Computed values

Formula & Space group & Case & Theory & Remark & Result & experiment \\
\hline
Ir3Zn & Pmmm & - & DFT (PBEsol) & - & bulk elastic modulus 302 GPa & - \\
MnNi3Ga2 & P-3m1 & +1.5% biaxial strain in the (0001) plane, other dimensions held & DFT (r2SCAN) & without LO-TO splitting & highest phonon wavenumber at q = 0 (without LO–TO splitting) 259 cm-1 & - \\
cadmium orthostannate & C2/m, monoclinic & - & DFT (r2SCAN) & - & cell volume per atom 13.3 Å3/atom & Cd2SnO4 (Pbam): volume = 12.51 Å³/atom (diffraction) \\
Sc₂Cu₂C & R3̄m, rhombohedral & keeping the Sc₂Ag₂C lattice & DFT (PBEsol) & - & electronic DOS in a window of about ±0.2 eV centered on the Fermi energy 0.486 states/eV per atom; Drude plasma energy ħω_p averaged over directions 3.087 eV; Drude ħω_p (ab-plane component) 3.521 eV; intraband plasma energy for polarisation parallel to the c axis 1.946 eV; direction-averaged ρλ 19.20 10⁻¹⁶ Ω m²; basal-plane ρλ 15.17 10⁻¹⁶ Ω m² & - \\
paramontroseite vanadium dioxide & Pnma, orthorhombic & - & BEEF-vdW & - & cell volume per atom 11.0 Å3/atom & volume = 11.21 Å³/atom (diffraction) \\
LuBiO₄ & C2/c, monoclinic & - & DFT (PBEsol) & - & cell volume per atom 12.6 Å3/atom & - \\
HgZnSe₂ & Pmc2₁, orthorhombic & - & r²SCAN+SOC & - & m_e* 0.05 m_e & - \\
Cu₂MnSiSe₄ & I4̄2m, tetragonal & -0.8% equibiaxial strain in (001) & SevenNet-0 (machine-learned potential) & - & strain energy per atom 0.507 meV/atom; avg. in-plane stress (+ = tension) -0.456 GPa & - \\
Sr₂PtPd₃ & R3̄m, rhombohedral & +0.8% equibiaxial strain in (101̄0) & PET-MAD-S 1.6 (machine-learned potential) & - & cell volume per atom 20.3 Å3/atom & - \\
InGaAl₃P₅ & Imm2, orthorhombic & -1% equibiaxial strain in (001) & GFN1-xTB (tight binding) & - & cell volume per atom 22.3 Å3/atom & - \\
Li₂AgGa₃O₆ & C2/m, monoclinic & - & hybrid DFT (HSE06) & - & heat of formation -1.65 eV/atom & - \\
AuMnS₂ & R3̄m, rhombohedral & keeping the AuCoS₂ lattice & LDA+SOC & - & total magnetic moment per atom 0.50 μB/atom & - \\
AlCo₂Ni & P4/mmm, tetragonal & - & MACE-MPA-0 (machine-learned potential) & - & cell volume per atom 11.3 Å3/atom & - \\
SnHfS2Se2 & C2 & - & TM & - & theoretical minimum direct band gap 0.808 eV & - \\
ScIrCoIn & F4̄3m, cubic & - & WC & - & electronic DOS in a window of about ±0.2 eV centered on the Fermi energy 0.411 states/eV per atom; ⟨v_F⟩ 2.935 10⁵ m/s & - \\
Sc₂ZnGa & Fm3̄m, cubic & - & SOGGA & - & theoretical bandgap energy 0.00 eV & - \\